DFT results

thortveitite-type manganous pyrophosphate (C2/m, #12) (+1% biaxial strain in the (100) plane, other dimensions held) was studied in LDA, where its net magnetization equals 0.91 μ_B/atom.

orthorhombic NbCo2Ni (Pmm2, #25) was studied in PBE, where its net magnetization equals 0.58 μ_B/atom.

Within r²SCAN, rhombohedral Pd2Ni5 (R-3m, #166) (spins ferromagnetic) is found to have a net magnetization of 0.63 μ_B/atom.

lithiophilite (LMP) was studied in r²SCAN, where its net magnetization equals 0.00 μ_B/atom.

orthorhombic LiFeF4 (Cmmm, #65) was studied in PBEsol (remark: not the ground state), where its net magnetization equals 0.83 μ_B/atom.

Within HSE06, orthorhombic Sr4Fe4O11 (Cmmm, #65) (-3% uniaxial strain along [001]) is found to have a net magnetization of 0.95 μ_B/atom.

monoclinic ScAu2FeO4 (C2/m, #12) (-1% biaxial strain in the (001) plane) was studied in PBE, where its net magnetization equals 0.00 μ_B/atom.

Within PBE, NiPt (R-3m) is found to have a net magnetization of 0.49 μ_B/atom. When Ni0.5Pt0.5 (alloy, Fm-3m) is measured, the saturation moment per atom is 0.22 μB (average moment per atom).

Within PBEsol, monoclinic Ni5Au2 (C2/m, #12) (-3% biaxial strain in the (001) plane, other dimensions held) is found to have a net magnetization of 0.37 μ_B/atom.

Within PBE+U, rhombohedral Eu2Hg6Zn3 (R-3c, #167) is found to have a net magnetization of 1.32 μ_B/atom.

tetragonal Fe5Pt3Ni2 (P4/mmm, #123) was studied in PBEsol, where its net magnetization equals 1.60 μ_B/atom.

cubic Cs2MoZnF6 (Fm-3m, #225) was studied in LDA, where its net magnetization equals 0.20 μ_B/atom.